4H-SiC in P63mc, (10-10) surface, 10.7 Å film, hydrogen-capped / LDA / ionization potential: 5.15 eV
MgSnAs2 in R3m, (11-20)-oriented surface, 4.3 Å slab / vdW-DF-cx / ionization potential: 5.48 eV
BaCd2Sb2, (10-11) film, about 7 Å thick (on the ordered crystal's own axes), with Sr for the outermost Ba / PBEsol / ionization potential: 4.17 eV
orthorhombic germanium monosulfide in Pnma, two-dimensional crystal, 1L / rev-vdW-DF2 / ionization potential: 5.11 eV [observed: GeS (orthorhombic (GeS-type, Pnma)): ionisation energy = 5.7 eV (photoemission)]
wurtzite cadmium telluride, (11-20)-oriented surface, 7.0 Å slab / PBE+D3(BJ) / ionization potential: 5.46 eV [observed: CdTe (F-43m): ionisation energy = 5.8 eV]
rock-salt magnesium sulphide, (001)-oriented surface, 7.8 Å slab / r2SCAN / ionization potential: 5.80 eV
cotunnite-type calcium hydride, (010)-oriented surface, 7.1 Å slab / PBE / ionization potential: 4.41 eV
zinc-blende SiGe, (110)-oriented surface, H-terminated 9.8 Å slab / PBE0@PBE / ionization potential: 5.18 eV
Si2CGe in P3m1, (11-20) surface, 8.6 Å film / r2SCAN / ionization potential: 4.80 eV
MgCdZn2S4 in P3m1, (11-20) surface, 6.0 Å film / PBE / ionization potential: 6.12 eV
In3Se2S in Cm, two-dimensional crystal, 2L / PBE+D4 / ionization potential: 5.77 eV
In2SeS, two-dimensional crystal / PBEsol (remark: doubtful) / ionization potential: 6.31 eV
Ga2Al3As5 in Imm2, (100)-oriented surface, 8.1 Å slab / PBE0@PBE / ionization potential: 5.96 eV
HfGeO4 (hafnium germanate) in Cmmm, (100)-oriented surface, 13.2 Å slab / HSE06@PBE / ionization potential: 9.15 eV
ZrOSe in P4/nmm, (100)-oriented surface, 7.3 Å slab / PBEsol / ionization potential: 5.06 eV
KLaC2O6 in Pmn21, (100) surface, 5.1 Å film / PBEsol / ionization potential: 5.87 eV
Tl4V2O7 in P-3m1, (10-10) surface, 15.8 Å film / r2SCAN / ionization potential: 5.90 eV
ScHO2 in Cmc21, two-dimensional crystal, 3L / optB88-vdW / ionization potential: 5.59 eV
Tl2SnCl6 (thallium hexachlorostannate) in Fm-3m, (111)-oriented surface, 5.9 Å slab / PBE / ionization potential: 7.38 eV
K4BePAs in R3m, (11-20)-oriented surface, 14.2 Å slab / LDA / ionization potential: 2.45 eV
WSSe in R3m, two-dimensional crystal, 1L / optB86b-vdW (remark: doubtful) / ionization potential: 5.94 eV
NaLiAl2S4 in P3m1, (11-20) surface, 9.6 Å film / PBE+D3 / ionization potential: 5.83 eV
Al3PAs2 in Imm2, (010)-oriented surface, 18.0 Å slab / PW91 / ionization potential: 5.49 eV
GaAlN2 in P3m1, (11-20)-oriented surface, 9.5 Å slab / LDA / ionization potential: 6.12 eV